Simulation summary

When half-Heusler LuPtBi is calculated with HSEsol, the formation energy from the elements is -1.19 eV/atom.
We ran PBEsol on tetragonal HfAu (space group P4/nmm, No. 129) and found that its formation energy from the elements is -0.58 eV/atom.
We ran r2SCAN+D3 on L12 Mn3Ir (space group Pm-3m) and found that its formation energy from the elements is -0.36 eV/atom.
When alpha-PdSn$_{2}$ is calculated with rVV10, the formation energy from the elements is -0.34 eV/atom. Measurements on it find a formation enthalpy of -150 kJ/mol, or -0.518 eV per atom (at 300 K, by direct drop calorimetry).